Calculated properties

| Compound | Space group | Case | lab value | Functional | Theoretical E<sub>gap</sub> [eV] |
|---|---|---|---|---|---|
| MoCu5 | R-3c | - | - | WC | 0.00 |
| Hf<sub>2</sub>TiSiO<sub>8</sub> | I-4m2 | - | - | revPBE | 3.88 |
| Mg<sub>3</sub>NH<sub>3</sub> | Pm-3m | - | - | HSE06@PBE | 4.44 |
| CdHg<sub>5</sub>S<sub>6</sub> | P1 | - | - | HSE06@PBE | 2.06 |
| MgSiO3 | R3c | +1.2% biaxial strain in the (0001) plane | unstrained MgSiO3 (enstatite, Pbca): band gap = 8.8 eV (300 K, normal-incidence specular reflectance) | RPBE | 4.79 |
| monoclinic ZrO2 | P21/c | at 7.5 GPa | ZrO2 (P21/c) at ambient pressure: band gap = 5.3 eV | HSE06@PBE | 5.97 |
| GeSi<sub>2</sub>C<sub>2</sub> | R3m | - | - | DFT-PBEsol | 0.00 |
| SnF<sub>2</sub>Br<sub>2</sub> | Cmmm | +1.2% (010) biaxial strain | - | rVV10 | 0.86 |